Computed values

Nb3Sn in Pm-3m by r2SCAN meta-GGA → V/N 19 Å^3/atom [lab value: Nb3Sn (Pm-3n): volume 18.33 Å³/atom (diffraction)]
Li2TaSbO6 in R-3, rhombohedral by DFT (PBE) → V/N 11 Å^3/atom
cubic double perovskite strontium magnesium molybdenum oxide by SevenNet-l3i5 (machine-learned potential) → V/N 13 Å^3/atom [lab value: Sr2MgMoO6 (P-1): volume 12.29 Å³/atom (diffraction)]
calcium nitride chloride (Ca2NCl) in R-3m, rhombohedral, -2% uniaxial strain along [0001] by PBE+D3(BJ) → V/N 18 Å^3/atom
B2 ZrPd in Pm-3m by r2SCAN meta-GGA → V/N 19 Å^3/atom
Mo4SeTe7 in Pm by rev-vdW-DF2 → V/N 25 Å^3/atom
Ti3GeO8 in Cmmm, +2.4% biaxial strain in the (010) plane by GFN1-xTB (tight binding) → V/N 10 Å^3/atom
ordered Ge0.5Si0.5O2 in Cmmm, orthorhombic, +1% uniaxial strain along [001] by PET-OMat-S (machine-learned potential) → V/N 9 Å^3/atom
WRu3 in Pm-3m, cubic by DFT (PBEsol) → V/N 14 Å^3/atom
SnSi3CGe3 in R3m, rhombohedral by r2SCAN meta-GGA → V/N 20 Å^3/atom
MgCdZn2Te4 in Cm, -0.75% biaxial strain in the (001) plane by DFT (PBEsol) → V/N 30 Å^3/atom
Rb3Ca2Cl7 in I4/mmm, +1% biaxial strain in the (110) plane by PET-MAD-S 1.6 (machine-learned potential) → V/N 33 Å^3/atom
Sn11Si in Cm, monoclinic by DFT (PBE) → V/N 35 Å^3/atom
FeNiN in P4/mmm, +0.5% biaxial strain in the (001) plane by DFT (PBEsol) → V/N 9 Å^3/atom
KLaSi4 in Pmmm by PET-OMat-S (machine-learned potential) → V/N 26 Å^3/atom
ordered AlP0.5As0.25Sb0.25 in Pmm2, orthorhombic, at 8 GPa by DFT (PBEsol) → V/N 21 Å^3/atom